According to revPBE+D3, monoclinic Cu2Te [C2/c, No. 15] has a calculated smallest direct gap of 0.403 eV.
At the PET-OMat-S (machine-learned potential) level, Co2PdSi6 [P-3m1] shows a lowest Γ-point phonon frequency excluding acoustic modes (imaginary reported as negative) of 75.14 cm^-1.
At the PET-OMat-S (machine-learned potential) level, cubic Na3Au [Fm-3m, No. 225] shows a lowest Γ-point phonon frequency excluding acoustic modes (imaginary reported as negative) of 60.36 cm^-1.
At the LDA level, a sheet of HfS2 (+1% uniaxial strain along a shortest lattice vector) shows an electron affinity χ of 5.54 eV.
According to PBE+D3, InGaSSe [R3m] (-1.6% biaxial strain in the (0001) plane) has a volume per atom of 25.3 A^3/atom.
According to HSE06@PBE, zinc-blende GaN [F-43m] (at 1.5 GPa) has a calculated E_gap of 2.81 eV. As measured, GaN (zinc blende, F-43m) at ambient pressure has a band gap of 3.28 eV (direct).
According to LDA, MnFeCo3Ni3 [Pmmm] (remark: doubtful) has a magnetization M of 1.02 μ_B/atom.
At the PBEsol level, orthorhombic Al7N2P3As2 [Imm2, No. 44] shows a length of lattice vector a of 3.714 Å, a b lattice parameter of 3.717 Å, a lattice constant c of 35.50 Å, a density of 3.115 g/cm^3, an avg. NN distance rNN of 2.210 Å and a minimum first-shell distance around N of 2.018 Å.
According to vdW-DF-C09, tetradymite-type Sb2SeTe2 (+1.6% biaxial strain in (0001), no Poisson relaxation) (remark: without LO-TO splitting) has an ω_max(Γ) of 173 cm^-1. Experimentally, unstrained Sb2SeTe2 (rhombohedral tetradymite-type, R-3m) has a highest zone-centre phonon of 168 cm⁻¹ (300 K, polarised micro-Raman).
At the PET-OMAD-S (machine-learned potential) level, tetragonal HfTiCN [P4/mmm, No. 123] shows a heat of formation of -1.49 eV atom⁻¹.
According to SevenNet-0 (machine-learned potential), cubic Mg2OsH6 [Fm-3m, No. 225] (+2% biaxial strain in (111), no Poisson relaxation) has a lowest Γ-point phonon frequency excluding acoustic modes (imaginary reported as negative) of 101.3 cm^-1.
According to SevenNet-l3i5 (machine-learned potential), rhombohedral CuTlF4 [R-3m, No. 166] has a volume per atom of 13.9 A^3/atom.